Simulation summary

Within HSE06@PBE, MoSSe (Cm) is found to have a calculated energy band gap of 1.3 eV. In experiments on MoSSe (P3m1), the optical gap is 1.68 eV (film, 1 layer, photoluminescence).